Computed values

According to PBE, LiGaO2 in Pna21 (+0.5% biaxial strain in the (010) plane) has an a-axis lattice constant of 5.490 Å, a unit-cell parameter b of 6.411 Å, a c lattice constant of 5.111 Å, a density ρ of 4.012 g/cm³, a mean nearest-neighbour distance of 1.902 Å and a distance from lithium to the closest atom in its first coordination shell of 1.988 Å. When LiGaO2 (Pna21) is measured, a = 5.395, b = 6.367, c = 5.005 Å (diffraction, on the paper's own axes). When unstrained LiGaO2 (orthorhombic, Pna21) is measured, the density is 4.175 g/cm³.
According to SevenNet-0 (machine-learned potential), MnO6SnTi2 in R3 ((0001) in-plane biaxial strain of +1%) has an average volume per atom of 12.3 Å³ per atom.